K3Ag2MnF9 (space group P4/mmm)
functional: PBE+U
formation energy: -2.45 eV per atom

Cu2NI (space group C2)
functional: DFT (PBEsol)
mean distance from the I site to its 2 nearest neighbours: 2.610 Å

rhombohedral cadmium metasilicate (space group R-3c, rhombohedral)
functional: RPBE
volume: 9.8 Å³ per atom
observed: CdSiO3 (P21/c): volume = 12.62 Å³/atom (293 K, diffraction)

rhombohedral CdSiN2 (space group R3m, rhombohedral), at 8 GPa
functional: PBE+D3
remark: without LO-TO splitting
highest zone-center phonon: 1107 cm⁻¹

trigonal SnReSrBaO6 (space group P3m1, trigonal)
functional: DFT (PBE)
largest spin moment on one atom: 0.657 μB

tetragonal BaKI2Br (space group P4/mmm, tetragonal)
functional: AM05
volume: 56.0 Å³ per atom

trigonal ordered ZnS0.5Se0.5 (space group P3m1, trigonal), +2% biaxial strain in the (0001) plane, other dimensions held
functional: hybrid DFT (HSE06)
theoretical band gap: 2.43 eV

niobium diselenide, two-dimensional crystal
functional: DFT (PBEsol)
remark: without LO-TO splitting
highest zone-center phonon: 292 cm⁻¹

cubic cesium hexabromostannate (space group Fm-3m, cubic), on the lattice of Cs2SnI6
functional: DFT (PBEsol)
electron effective mass: 0.57 electron masses

hexagonal AlInO3 (space group P6_3/mmc, hexagonal), +2% biaxial strain in the (10-10) plane
functional: DFT (PBE)
lowest optical phonon at the zone centre (negative if imaginary): 86.39 cm⁻¹

rhombohedral yttrium chromite (space group R-3c, rhombohedral), -1.5% biaxial strain in the (0001) plane
functional: PET-OMat-S (machine-learned potential)
volume: 11.2 Å³ per atom

trigonal CuNiCo (space group P3m1, trigonal)
functional: DFT (LDA)
magnetic moment: 0.74 μB per atom

AsPO5 (space group Cc)
functional: DFT (PBE)
remark: doubtful
lattice constant a: 5.847 Å

SrMgS2 (space group P4/mmm), on the lattice of SrMgSe2
functional: AM05
electron effective mass: 0.17 electron masses

orthorhombic Sn3Hf2O10 (space group Cmmm, orthorhombic)
functional: DFT (r2SCAN)
volume: 12.3 Å³ per atom

Li2AuGe (space group F-43m)
functional: DFT (PBE)
density of states within about 0.2 eV of the Fermi level: 0.264 states/eV per atom
mean Fermi velocity: 9.576 10⁵ m/s
Drude plasma energy (mean over directions): 6.564 eV
resistivity times mean free path, ρλ (mean over directions): 11.33 10⁻¹⁶ Ω m²